* (101) TaNb$_{4}$Mn$_{5}$ surface (P4/mmm, #123), 8.9 Å film: N12 work function φ 3.49 eV
* (100) CrB-type YGe surface, 4.2 Å film: optPBE-vdW work function φ 3.83 eV
* HfVS2Se2, sheet: DFT-LDA work function φ 5.61 eV
* Sc$_{5}$SiSe$_{4}$, slab model of the (100) surface, about 9 Å thick ({310} on the underlying cubic axes), with Te for the outermost Se: DFT-LDA work function φ 3.74 eV
* (110) Ca$_{5}$Ag surface (P4/mmm, #123), 10.6 Å film: HISS work function φ 2.83 eV
* (100) SnGe$_{4}$C surface (I$\bar{4}$m2, #119), 5.7 Å film, hydrogen-capped: DFT-LDA work function φ 3.94 eV
* ScBN2 (C2/m), (001) surface, 9.8 Å film: rev-vdW-DF2 work function φ 4.97 eV
* LaIrAl3 (I4mm), (100) surface, 6.4 Å film: DFT (PBEsol) work function φ 3.85 eV
* (101) Y$_{4}$Sc$_{3}$ surface (I4/mmm, #139), 3.4 Å film: r2SCAN meta-GGA work function φ 3.03 eV
* (101) Ti$_{3}$Ru$_{2}$Au surface (P4/mmm, #123), 11.6 Å film: DFT (PBEsol) work function φ 3.84 eV
* (010) Zr$_{5}$NbC$_{6}$ surface (C2/m, #12), 9.8 Å film: HSE06 hybrid DFT work function φ 2.84 eV
* (100) AgCuZn$_{2}$ surface (I$\bar{4}$m2, #119), 5.6 Å film: DFT (PBEsol) (remark: doubtful) work function φ 4.44 eV
* (10$\bar{1}$0) CaMgPt$_{2}$Al$_{2}$ surface (P$\bar{3}$m1, #164), 11.4 Å film: MS-B86bl work function φ 4.25 eV
* (100) Nb$_{5}$Pd$_{2}$ surface (I4/mmm, #139), 4.9 Å film: DFT (PBEsol) work function φ 3.90 eV
* WTe$_{2}$ (Pmn2$_{1}$, #31), freestanding sheet, 1 layer: r2SCAN+rVV10 work function φ 4.65 eV; vs experimental value: WTe2 (Pmn21): work function 4.9 eV ((001) face, laser ARPES)
* (001) RuRh$_{2}$ surface (I4/mmm, #139), 22.7 Å film: DFT-LDA work function φ 5.22 eV
* Ca5PdAg4 (P4/mmm), (101) surface, 14.1 Å film: r2SCAN+D3(BJ) work function φ 3.20 eV
* (100) BaPtIn$_{3}$ surface (I4mm, #107), 4.8 Å film: v2-sregTM work function φ 3.27 eV
* (101) TaNb$_{2}$Si$_{2}$ surface (P4/mbm, #127), 12.3 Å film: r2SCAN+SOC work function φ 3.87 eV
* CoPt$_{3}$Ni$_{3}$, slab model of the (010) surface, about 7 Å thick (on the ordered crystal's own axes), with Pd for the outermost Pt: r2SCAN meta-GGA work function φ 4.94 eV
* (110) La$_{3}$Pd$_{2}$Au$_{3}$ surface (Cmcm, #63), 7.7 Å film: r2SCAN+SOC work function φ 3.09 eV
* (10$\bar{1}$0) Hf$_{2}$V$_{3}$Fe surface (P6$_{3}$/mmc, #194), 13.3 Å film: r2SCAN meta-GGA work function φ 3.60 eV
* (110) CaLa$_{2}$Zn surface (P4mm, #99), 10.3 Å film: r2SCAN meta-GGA work function φ 2.80 eV
* TiV2C2 (R-3m), (11-20) surface, 8.8 Å film: HSE03 work function φ 3.38 eV
* (010) Zr$_{5}$CN$_{4}$ surface (Immm, #71), 9.1 Å film: r2SCAN+D3(BJ)-ATM work function φ 2.16 eV
* (010) Cs$_{2}$ZnSi surface (Cmcm, #63), 19.4 Å film: DFT (PBEsol) work function φ 2.09 eV
* (11$\bar{2}$0) SrCoGe$_{2}$ surface (R$\bar{3}$m, #166), 8.0 Å film: HSE06 hybrid DFT (remark: doubtful) work function φ 3.48 eV
* (001) Zr$_{2}$NiGe$_{2}$ surface (C2/m, #12), 8.5 Å film: DFT (PBEsol) work function φ 3.77 eV
* Ag2CuSn (Pmmn), (100) surface, 9.2 Å film: r2SCAN meta-GGA work function φ 4.54 eV
* (110) CoGaGe surface (F$\bar{4}$3m, #216), 5.9 Å film: DFT (PBEsol) work function φ 4.76 eV
* (001) La$_{3}$PAs$_{2}$ surface (Immm, #71), 6.4 Å film: BEEF-vdW work function φ 3.71 eV
* LuCuSi (P63/mmc), (11-20) surface, 8.1 Å film: DFT (PBEsol) work function φ 4.01 eV